Computed values

## CdIn2SiO6 (R3), R3 ordering, 65% unlike pairs
DFT-HSE06 results
volume: 11.0 Å³ per atom

## AgCo4 (I4/m), -3% equibiaxial strain in (001)
EAM (force field) results
volume: 12.4 Å³ per atom

## ZnN6 (C2), +0.8% equibiaxial strain in (010)
DFT-PBEsol results
volume: 14.1 Å³ per atom

## Pb2SiC (R3m)
DFT-HSE06 results
volume: 21.6 Å³ per atom

## La3HgO (Pm-3m)
WC results
volume: 24.8 Å³ per atom

## MnFeCo3Ni3 (P4mm)
DFT-PBEsol results
volume: 10.6 Å³ per atom

## CSi5 (R32), -1% biaxial strain in the (0001) plane
DFT-r2SCAN results
volume: 16.0 Å³ per atom

## C10H6Se2 (P-1)
rVV10 results
volume: 11.6 Å³ per atom
experimental value: volume = 12.25 Å³/atom (298 K, diffraction)

## TaZn7 (Fm-3m), +1.5% uniaxial strain along [111]
DFT-r2SCAN results
volume: 14.9 Å³ per atom

## CsSbTe2 (R3m)
PET-MAD-S 1.6 (machine-learned potential) results
volume: 40.1 Å³ per atom

## HfGeS4 (I4_1/a)
DFT-r2SCAN results
volume: 19.3 Å³ per atom

## ZrCoNiZn (F222), -3% equibiaxial strain in (110)
DFT-PBEsol results
remark: doubtful: it relaxed to a cell whose proportions differ from the given one's by over 8%
volume: 13.3 Å³ per atom